lonsdaleite (C) ((10-10) biaxial strain, ε = -1.5%) was studied in RPBE, where its average volume per atom equals 6 Å3/atom. As measured, unstrained C (P63/mmc) has a volume of 5.66 Å³/atom (diffraction).
Within PBE, S5TaV (space group Pmm2, No. 25) (remark: doubtful) is found to have a conduction-band effective mass of 2.07 m0.
SnSi2C3 (space group P3m1) was studied in vdW-DF-C09 (remark: doubtful: it includes the strain energy of another functional's geometry), where its formation energy equals 0.2 eV atom⁻¹.
rock-salt KCl (space group Fm-3m) was studied in r2SCAN, where its theoretical min. direct gap equals 5.836 eV. Experimentally, KCl (Fm-3m) has a band gap of 8.4 eV (rocksalt).